Computed values

formula & symmetry & system & functional & remark & volume [Å³/atom] & observed \\
\hline
MgPt2In & #139 & biaxial ε∥ = -3%, (001) plane & DFT-PBEsol & - & 16 & - \\
LaPdSi & P63/mmc & - & LAK & - & 23 & - \\
Nb3W2Mo4 & #164 & - & MACE-MPA-0 (machine-learned potential) & - & 17 & - \\
SnO & P63mc & - & rVV10 & - & 20 & SnO (P4/nmm): volume 18.13 Å³/atom (296 K, diffraction) \\
Al2Si2S5O & Cm & - & DFT-HSE06 & - & 18 & - \\
Sn2Cd3Se2Te3 & #160 & - & PET-OMat-S (machine-learned potential) & - & 28 & - \\
Cs2PdTe2 & #71 & - & mBEEF & - & 40 & - \\
MgPb2SnSe4 & #12 & at 3 gigapascals & DFT-r2SCAN & - & 25 & - \\
GaAlB2N4 & R3m & +0.5% biaxial strain in the (0001) plane & PET-OMAD-S (machine-learned potential) & - & 8 & - \\
Bi5SbAs3Se3 & #8 & - & MACE-MPA-0 (machine-learned potential) & doubtful: it relaxed to a cell whose proportions differ from the given one's by over 8% & 29 & - \\
Au3In & #221 & - & sX-LDA & - & 18 & Au3In (Pmmn): volume 17.98 Å³/atom (diffraction) \\
Ti3WPd2 & #65 & at 4.5 gigapascals & EAM (force field) & doubtful: it relaxed to a cell whose proportions differ from the given one's by over 8% & 16 & - \\
RbY2InS4 & #187 & biaxial ε∥ = -2%, (11-20) plane & DFT-PBEsol & - & 25 & - \\
ZrPtZn & #189 & - & DFT-PBEsol & - & 17 & - \\
ordered Ba0.5Sr0.5ZnGe & #164 & - & DFT-r2SCAN & - & 26 & - \\
AgAlTeSe & #6 & - & PET-MAD-S 1.6 (machine-learned potential) & - & 28 & - \\
Ba2CuSi & #160 & - & DFT-PBEsol & - & 34 & - \\
Y2Pt3Si & R-3m & - & DFT (LDA) & - & 17 & - \\
FrBiBr6 & #148 & biaxial ε∥ = +2.25%, (11-20) plane & DFT-r2SCAN & - & 39 & - \\
NbAu & #129 & - & DFT-PBEsol & - & 17 & - \\
Cl & #64 & at 4 gigapascals & r2SCAN+D3(BJ) & - & 22 & Cl (Cmce) at ambient pressure: volume 29.05 Å³/atom (diffraction) \\
Fr2PdH6 & #225 & at 2 gigapascals & DFT-r2SCAN & - & 19 & - \\
Ca2LiO2Br & #166 & - & DFT-r2SCAN & - & 19 & - \\
chalcopyrite MgGeSb2 & - & at 1.5 gigapascals & DFT-PBEsol & - & 30 & - \\
AlInV2O8 & C2/m & - & DFT (LDA) & - & 12 & - \\
AgHg2BSe2S2 & #31 & - & DFT-r2SCAN & - & 22 & - \\
Al2Ge2O7 & #12 & - & DFT (LDA) & - & 10 & Al2Ge2O7 (C2/c): volume 11.39 Å³/atom (diffraction) \\
NiSe & #131 & - & TM & - & 18 & NiSe (P63/mmc): volume 15.55 Å³/atom (diffraction) \\
Hf2S & P63/mmc & -1.5% biaxial strain in the (0001) plane & MACE-MPA-0 (machine-learned potential) & - & 19 & - \\
TaNb2 & #123 & - & DFT-HSE06 & - & 18 & - \\
L12 Pt3Sn & Pm-3m & - & DFT-r2SCAN & - & 16 & volume 16.00 Å³/atom (diffraction) \\
MgHg2S3 & #9 & +2.4% axial strain in the [010] direction & DFT-HSE06 & - & 25 & - \\